First-principles data

Crystal, Space group, Case, Functional, Remark, Result, observed
cubic CSiO4, F-43m, -, DFT-LDA, -, min. optical phonon freq. at Γ (imag. as negative) -227.5 cm-1, -
orthorhombic Hf4CN3, Pmmm, uniaxial strain ∥ [001]: -1.2%, SevenNet-l3i5 (machine-learned potential), -, E(ε) − E(0) 1.694 meV/atom; uniaxial stress σ (positive in tension) -3.797 GPa, -
trigonal Hf2GeO6, P-3m1, -, SevenNet-0 (machine-learned potential), without LO-TO splitting, top zone-centre optical mode 596 cm-1, -
α-Ti, P63/mmc, +2.4% isotropic strain within the (0001) plane, WC, -, density of electronic states g(E) within roughly 0.2 eV on either side of the Fermi level 1.092 states/eV per atom; mean Fermi speed 2.663 10⁵ m/s, -
fluorite-type CoSi2, -, -, GGA-PBE, -, density of electronic states g(E) within roughly 0.2 eV on either side of the Fermi level 0.338 states/eV per atom; mean Fermi speed 7.591 10⁵ m/s, -
AlAs, -, -, TPSS, -, atomic volume 23.2 Å3/atom, volume 22.67 Å³/atom (diffraction)
trigonal SnPtSe4, P-3m1, "(0001) in-plane biaxial strain of +1.5%, no out-of-plane cell relaxation", rVV10, -, ⟨d_NN⟩ 2.698 angstrom; minimum first-shell distance around Sn 2.794 angstrom; maximum first-shell Sn–neighbour separation r_max 2.794 angstrom, -
monoclinic CdHg2S3, Cm, -3% isotropic strain within the (100) plane, Stillinger-Weber (force field), -, E(ε) − E(0) 18.06 meV/atom; average of the two in-plane principal stresses (tension taken as positive) -3.971 GPa, -